According to EAM (force field), Ni6Cu5Al (Immm) (-2% uniaxial strain along [010]) has a strain energy of 1.390 meV per atom and a uniaxial tensile stress (negative in compression) of -1.915 GPa.
According to PBEsol, AlAs5Y4 (I4/m) has a density of states N(E) averaged over approximately E_F ± 0.2 eV of 0.137 states/eV per atom.
At the B1WC level, TiSHCl (R3m) shows a computed energy band gap of 2.24 eV.
At the r²SCAN level, Pd8Tl (I4/mmm) (lattice parameters set to Pd8Al values) shows a density of states N(E) averaged over approximately E_F ± 0.2 eV of 1.066 states/eV per atom.
At the rev-vdW-DF2 level, HfSe4Te (C2/m) shows a hole effective mass m_h* harmonically averaged over directions of 0.147 m₀, a polycrystalline shear modulus in the Voigt-Reuss-Hill approximation of 21.33 GPa, a modulus of elasticity (Hill average) of 52.23 GPa and a Voigt-Reuss-Hill Poisson ratio ν_VRH of 0.225.
At the PET-MAD-S 1.6+D3(BJ) (machine-learned potential) level, C3Si2 (C2/m) (-1% uniaxial deformation along [100]) shows a strain energy of 1.301 meV per atom and a uniaxial tensile stress (negative in compression) of -4.365 GPa.
At the PBEsol level, Cd2HgMg3Te6 (Cm) (+1.5% uniaxial deformation along [100]) shows a hole effective mass m_h* harmonically averaged over directions of 0.273 m₀, a strain energy of 0.805 meV per atom and a uniaxial tensile stress (negative in compression) of 0.532 GPa.
At the r²SCAN level, Cu2GeSTe3Zn (Cm) (ε_biax = +2.4% in the (001) plane) shows a mean atomic volume of 25.3 Å^3/atom.
According to r²SCAN, Ta5Ni (P4/mmm) has a density of states N(E) averaged over approximately E_F ± 0.2 eV of 1.124 states/eV per atom.
According to PET-OMat-S (machine-learned potential), Co2Ti5 (C2/c) has a mean atomic volume of 15.4 Å^3/atom.
At the PET-OMAD-S (machine-learned potential) level, Ag5Al4 (Immm) shows a polycrystalline shear modulus in the Voigt-Reuss-Hill approximation of 27.68 GPa, a modulus of elasticity (Hill average) of 76.28 GPa, a Voigt-Reuss-Hill Poisson ratio ν_VRH of 0.378, a polycrystalline longitudinal elastic wave velocity v_l of 4.362 km/s, an aggregate shear-wave velocity V_S of 1.933 km/s and a Debye temperature (elastic) of 257.1 K.
At the HSE06 level, americium phosphide (AmP) (R-3m) (remark: not the ground state) shows a net magnetization of 0.00 μ_B/atom.
At the PBEsol level, Cd3SbCl3 (Pm) (remark: without LO-TO splitting) shows a highest Γ-point phonon frequency of 241 1/cm.
According to PBEsol, CIn2Sn (P63/mmc) has a density of states N(E) averaged over approximately E_F ± 0.2 eV of 0.271 states/eV per atom.
According to SevenNet-l3i5 (machine-learned potential), Al3Ni3RuTi (Amm2) (remark: without LO-TO splitting) has a highest Γ-point phonon frequency of 360 1/cm.
At the PBEsol+SOC level, CoCr2Ge (P4/mmm) shows a density of states N(E) averaged over approximately E_F ± 0.2 eV of 0.935 states/eV per atom.
At the HSE06 level, SrC2 (C2/m) shows an average Sr-site bond length (9 nearest neighbors) of 2.907 Å.
At the v2-sregTM level, Pt2S3Se3Sn (P3m1) shows a hole effective mass m_h* harmonically averaged over directions of 1.251 m₀.
At the PBEsol level, PRhY (I41md) shows a lowest optical-branch frequency at the BZ center (negative for an imaginary mode) of 111.9 1/cm.
At the r²SCAN level, GaN6Sc5 (P4/mmm) shows a theoretical density of 4.682 g/cm^3, a mean nearest-neighbour distance of 2.192 Å, a lattice parameter along the a axis of 3.170 Å, a cell parameter along the c axis of 13.36 Å and an average Ga-site bond length (6 nearest neighbors) of 2.210 Å.
According to mTASK, AuO6ScSr2 (Fm-3m) (at a pressure of 3 GPa) (remark: doubtful) has a hole effective mass m_h* harmonically averaged over directions of 2.200 m₀.
At the PET-OMAD-S (machine-learned potential) level, BP2Sc4 (I4/mmm) shows a formation energy of -0.85 eV/atom.
According to PBEsol+DMFT, AsPdS4V2 (P312) has a computed energy band gap of 0.00 eV.
At the r²SCAN level, Bi6O12Te (R-3) shows a Debye temperature (elastic) of 232.2 K.
At the PET-OMat-S (machine-learned potential) level, Nb3Hf3GeSi2 (P-62m) shows a lowest optical-branch frequency at the BZ center (negative for an imaginary mode) of 86.95 1/cm.
According to r²SCAN, barium metasilicate (BaSiO3) (P212121) (ε_biax = -3.6% in the (100) plane) has a lattice parameter along the a axis of 4.693 Å, a unit-cell parameter b of 5.415 Å, a cell parameter along the c axis of 12.03 Å, a theoretical density of 4.638 g/cm^3, a mean nearest-neighbour distance of 1.802 Å and a distance from silicon to the closest atom in its first coordination shell of 1.592 Å. Measurements on BaSiO3 (P212121) find a = 4.58, b = 5.611, c = 12.431 Å (XRD, on the paper's own axes). Measurements on unstrained BaSiO3 (orthorhombic, P212121) find a density of 4.399 g/cm³ (298 K).
At the SevenNet-l3i5 (machine-learned potential) level, Cd2Cu4S2Se6SiSn (Cm) (+2% uniaxial deformation along [001]) shows a mean atomic volume of 23.4 Å^3/atom.
According to HSE06, CoFe4Nb (F-43m) (remark: doubtful) has a mean atomic volume of 13.6 Å^3/atom.
According to PBEsol, Ge8Ir6MoW (R3) (at a pressure of 8 GPa) has a mean atomic volume of 14.4 Å^3/atom.
At the HSE06 level, Ba2O5W (Pnma) (ε_biax = +1.5% in the (001) plane) shows a mean atomic volume of 15.6 Å^3/atom.
According to PET-OMat-S (machine-learned potential), Cu3Ga8Ir (Pm-3m) has a polycrystalline longitudinal elastic wave velocity v_l of 3.652 km/s, an aggregate shear-wave velocity V_S of 1.528 km/s and a Debye temperature (elastic) of 200.6 K.
At the PBEsol0 level, Cd2SSeTe6Zn6 (Cm) shows a computed energy band gap of 2.17 eV.